C20H17N3O3 [P1], at 4 GPa; DD-RSH-CAM; calculated bandgap: 5.3 eV
Mg₂MnIBr₅ [Cm], AFM, alternating (110) planes; rVV10; largest on-site spin moment: 4.490 μ_B; energy relative to the FM-initialized state: -1.53 meV per Mn atom
AgYPo₂ [R3̄m]; DFT (PBEsol); ρ: 8.529 g/cm³; average nearest-neighbor distance: 3.080 Å; a-axis length: 4.433 Å; cell length c: 21.10 Å; ⟨d⟩ from the Ag site to its 6 NNs: 3.054 Å
MgTiO3 [Cmcm], on the lattice of MgSiO3; DFT (r2SCAN); average nearest-neighbor distance: 1.892 Å; ⟨d⟩ from the Ti site to its 6 NNs: 1.885 Å
In₂Ga₃P₄Sb [Cm], +2.4% strain along the [010] axis, no transverse cell relaxation; DFT-LDA; calculated smallest valence-to-conduction band gap at the same k-point: 0.478 eV
C10H6S2 [P-1], at 0.5 GPa; HSE06+D3; V/N: 11 Å^3/atom; vs observed: C10H6S2 (P-1) at ambient pressure: volume = 11.80 Å³/atom (298 K, diffraction)
ZrTa6Nb2 [P-3m1]; hybrid DFT (HSE06) (remark: doubtful: it includes the strain energy of another functional's geometry); heat of formation: 0.1 eV per atom
Ba₄AgAuO₆ [Cmcm], at a pressure of 20 GPa; DFT (r2SCAN); calculated bandgap: 1.9 eV
A15 Nb₃Au; DFT (r2SCAN); V/N: 18 Å^3/atom; vs observed: volume = 17.66 Å³/atom (diffraction)
HfPd₇ [Fm3̄m], at a pressure of 6 GPa; hybrid DFT (HSE06); density of states within about 0.2 eV of the Fermi energy: 0.342 states/eV per atom
Mg5Co6Al [Immm]; r2SCAN+rVV10; density of states within about 0.4 eV of the Fermi energy: 0.547 states/eV per atom; degree of spin polarisation around E_F: -37.99 %; largest on-site spin moment: 1.629 μ_B
MgHg2Se3 [Cc]; DFT (PBEsol); B_0: 50 GPa
Zn₃SeTe₂ [C222]; PET-OMAD-S (machine-learned potential); B_0: 57 GPa
W6Si3C2N [P2], +1% biaxial strain in the (001) plane; DFT (r2SCAN); V/N: 13 Å^3/atom
La₂P [I4/mmm]; DFT (r2SCAN); V/N: 27 Å^3/atom
PtNi₆Cu [P4/mmm]; MACE-MPA-0 (machine-learned potential); B_0: 197 GPa
ZrTaCr2C4 [R-3m]; DFT (r2SCAN) (remark: doubtful); V/N: 11 Å^3/atom
TaRh₆Ga [P4/mmm]; PET-OMat-S (machine-learned potential) (remark: without LO-TO splitting); highest Γ-point phonon frequency: 222 cm-1
C₂H₆O₆ [P2₁/c], at a pressure of 1.5 GPa; HSE06+D3; calculated bandgap: 5.5 eV
Pd₂Te₃ [R3̄]; DFT (PBEsol); density of states within about 0.2 eV of the Fermi energy: 0.493 states/eV per atom
Fe2Co3Pt [P-3m1]; PET-OMat-S (machine-learned potential); Voigt–Reuss–Hill shear modulus: 68.07 GPa; modulus of elasticity (Hill average): 181.5 GPa; elastic constant C11: 320.1 GPa; elastic constant C12: 139.5 GPa; elastic constant C13: 89.12 GPa; elastic constant C33: 355.6 GPa
CeNiSi [P6₃/mmc]; DFT (PBEsol); elastic constant C44: 45.96 GPa; ν_VRH: 0.341; polycrystalline P-wave velocity: 4.892 km/s; polycrystalline transverse sound velocity: 2.400 km/s; Debye temperature from elastic constants: 306.1 K
BeCu₂GeS₄ [I4̄]; PET-OMat-S (machine-learned potential); Voigt–Reuss–Hill shear modulus: 40.97 GPa; modulus of elasticity (Hill average): 105.2 GPa; elastic constant C11: 117.5 GPa; elastic constant C12: 64.73 GPa; elastic constant C13: 62.88 GPa; elastic constant C33: 112.9 GPa
Zr2MnFeIr2Al2 [P-4m2]; r2SCAN+rVV10; magnetic moment: 0.6 μ_B/atom